{"compound": "C2SiSn", "space_group": "P-3m1, no. 164", "method": "HSE06@PBE", "calculated smallest direct gap [eV]": 1.712}
{"compound": "diindium trisulfide", "space_group": "R-3m, no. 166", "system": "under biaxial strain of -0.75% in the (0001) plane", "method": "DFT-LDA", "remark": "without LO-TO splitting", "highest zone-center phonon [cm-1]": 299, "experiment": "unstrained In2S3 (tetragonal defect spinel, I41/amd): highest zone-centre phonon = 367 cm⁻¹ (Raman scattering)"}
{"compound": "Mn2CuAuIn8", "space_group": "P422", "system": "-1% uniaxial strain along [110]", "method": "GGA-PBE", "volume [Å³/atom]": 21}
{"compound": "CoGeNiSi", "space_group": "Pmn21, no. 31", "method": "SevenNet-0 (machine-learned potential)", "formation energy [eV/atom]": -0.4}
{"compound": "C6GeSi5", "space_group": "P3m1, no. 156", "method": "MACE-MPA-0 (machine-learned potential)", "volume [Å³/atom]": 11}
{"compound": "β-Cr2N", "space_group": "P-31m", "system": "+1.5% biaxial strain in the (0001) plane", "method": "DFT-LDA", "density of states within about 0.2 eV of the Fermi level [states/eV per atom]": 0.994}
{"compound": "C2CoFeO6", "space_group": "R-3, no. 148", "method": "DFT-LDA", "formation energy [eV/atom]": -1.4}
{"compound": "Al2Tl", "space_group": "P-3m1, no. 164", "method": "GGA-PBE", "remark": "without LO-TO splitting", "highest zone-center phonon [cm-1]": 236}
{"compound": "gallium monotelluride", "system": "atomically thin sheet, +1.2% equibiaxial in-plane strain", "method": "GGA-PBE", "ionization potential [eV]": 5.2}
{"compound": "FeCoB2", "space_group": "I-4m2", "method": "GGA-PBE", "formation energy [eV/atom]": -0.4}
{"compound": "AsIn4P2Sb", "space_group": "Pm, no. 6", "method": "PET-OMat-S (machine-learned potential)", "remark": "without LO-TO splitting", "highest zone-center phonon [cm-1]": 283}
{"compound": "InN2Sc", "space_group": "C2/m, no. 12", "method": "PET-OMAD-S (machine-learned potential)", "lowest optical phonon at the zone centre (negative if imaginary) [cm⁻¹]": 115.8}
{"compound": "zinc metagermanate", "space_group": "Ibam, no. 72", "method": "GGA-PBE", "electron effective mass [m_e]": 0.32}
{"compound": "AlGaIn2N4", "space_group": "Cm, no. 8", "method": "GGA-PBEsol", "calculated smallest direct gap [eV]": 0.727}
{"compound": "AuGaSc", "space_group": "P63mc, no. 186", "method": "PET-MAD-S 1.6 (machine-learned potential)", "bulk modulus [GPa]": 91}
{"compound": "CN3Ti8", "space_group": "C222, no. 21", "system": "under biaxial strain of +1% in the (001) plane", "method": "GFN1-xTB (tight binding)", "energy relative to the unstrained cell [meV/atom]": 2.445, "mean in-plane stress, positive in tension [GPa]": 2.673}
{"compound": "HfCrFe2", "space_group": "P4/mmm", "system": "-3.6% uniaxial strain along [001]", "method": "GGA-PBEsol", "remark": "without LO-TO splitting", "highest zone-center phonon [cm-1]": 287}
{"compound": "N2ScY", "space_group": "P4/mmm, no. 123", "system": "under +5.4% shear between [001] and [110]", "method": "WC", "energy relative to the unstrained cell [meV/atom]": 16.73, "shear stress [GPa]": 7.696}
{"compound": "CdMg3O6Zn2", "space_group": "Cm, no. 8", "method": "GGA-PBEsol", "lattice constant a [Å]": 17.32, "lattice constant b [Å]": 3.307, "lattice constant c [Å]": 5.248, "density [g/cm³]": 4.554, "mean distance to the nearest neighbour [Å]": 1.984, "β of the conventional cell [°]": 90.32}
{"compound": "alpha-caesium lead triiodide", "method": "HSE06@PBE", "calculated band gap [eV]": 1.9}
{"compound": "triiron carbide", "space_group": "Pnma, no. 62", "system": "biaxially strained by +1.5% in the (100) plane, cell otherwise fixed", "method": "GGA-PBEsol", "spin polarisation near the Fermi level [%]": -13.80, "largest spin moment on one atom [μB]": 1.833}
{"compound": "barium dicarbide", "space_group": "P6/mmm, no. 191", "method": "PBE+D3", "formation energy [eV/atom]": 1.2, "experiment": "BaC2 (I4/mmm): formation enthalpy = -74.9 kJ/mol (298.15 K)"}
{"compound": "Mg3O8Zn5", "space_group": "Pm, no. 6", "system": "Pm ordering, 54% unlike pairs", "method": "rigid-ion Morse (force field)", "volume [Å³/atom]": 12}
{"compound": "O6RuSn2Ta", "space_group": "Fm-3m, no. 225", "method": "MACE-MPA-0 (machine-learned potential)", "volume [Å³/atom]": 13}